Q: What does DFT-r2SCAN give for a (001)-oriented surface of ZnCuMg (space group Imma)?
A: The γ_surf is 1.41 J/m².

Task: estimate the HSE06, as a correction to r2SCAN+rVV10 result for a (0001)-oriented surface of Al2CaS4 (space group R-3m).
Answer: HSE06 ionization potential of the most stable surface 6.02 eV and electron affinity (EA) from the HSE06 hybrid functional 3.36 eV

Q: What does G₀W₀@r2SCAN (with r2SCAN's spin-orbit coupling added) give for Sn3K2O7 (space group P-1)?
A: The computed lowest direct G₀W₀ quasiparticle gap including SOC is 4.89 eV and the smallest vertical gap minus band gap by single-shot GW including spin-orbit effects is 0.02 eV.

Q: What does DFT-r2SCAN give for Ga3Zr (space group I4/mmm)?
A: The B0 is 109 GPa.

As measured, Cu2SiSe3 (Cc) has a density of 5.237 g/cm³ (β, monoclinic, X-ray density).
Task: estimate the r2SCAN+rVV10 result for Cu2SiSe3 (space group Cc).
Answer: crystal density 5.32 g/cm³, E_compound − E_competing phases 17 meV per atom and cohesive energy Ec 3.88 eV per atom

Task: estimate the DFT (LDA) result for a (010)-oriented surface of NiThLaN (space group Cmcm) (ISPIN = 1).
Answer: γ_surf 0.96 J/m²

Q: What does DFT-r2SCAN give for OsAs2Se (space group P21/c) (temperature: 300, doping: 20)?
A: The Fermi surface complexity factor at 300 K for an electron concentration of 10²⁰ cm⁻³ is 0.9, the n-type power factor anisotropy at 300 K (best-axis peak over worst-axis value at the same doping) is 3.3, the Nv*K* for holes (p = 10²⁰ cm⁻³, T = 300 K) is 1.3, the p-type PF_best/PF_worst at 300 K and the optimal doping for the best axis is 3.7 and the dual-sign Seebeck coefficient at 300 K is 0.0 μV/K.

In the lab, GeO2 (P42/mnm) shows a band gap of 4.68 eV (rutile, 10 K, optical absorption).
Q: What does DFT-HSE06 give for rutile GeO2 (space group P42/mnm)?
A: The computed smallest direct gap is 3.65 eV and the computed electronic band gap Eg with SOC included is 3.65 eV.

Q: What does DFT-HSE06 give for Ta4Hf3Ba8O24 (space group I4/mmm)?
A: The computed band-gap energy is 3.91 eV.

Q: What does r2SCAN+U give for a (013)-oriented surface of Mn2GeO4 (space group Imma) (remark: may be polar)?
A: The γ_surf is 1.03 J/m².

Q: What does r2SCAN+U give for NbTi4SbO13 (space group P2/m)?
A: The crystal density is 4.20 g/cm³ and the E_compound − E_competing phases is 43 meV per atom.

Task: estimate the r2SCAN+rVV10 result for YB3O6 (space group Cccm).
Answer: computed smallest direct gap 5.42 eV

Task: estimate the DFT-r2SCAN result for Ga2TiMgB3 (space group R-3m).
Answer: crystal density 4.84 g/cm³, cohesive energy Ec 4.86 eV per atom and density of states at the Fermi energy 0.225 per eV per atom

Q: What does DFT-PBEsol give for Nb16N17 (space group I-4m2)?
A: The crystal density is 8.22 g/cm³, the E_compound − E_competing phases is 24 meV per atom and the density of states at the Fermi energy is 0.18 per eV per atom.

Task: estimate the DFT-r2SCAN result for Fe2MnGe (space group Cmcm).
Answer: atomic volume 12.7 Å³/atom

Task: estimate the r2SCAN+rVV10 result for CaBaO2 (space group Pnma).
Answer: crystal elongation from the Wulff construction 1.04, flatness of the Wulff construction 1.04, dominant facet family's share of the equilibrium crystal shape (ECS) area 33 %, average surface energy of the equilibrium crystal shape 1.00 J/m², E_f of a 5 nm nanoparticle -2.858 eV per atom and particle sphericity from the Wulff construction 0.94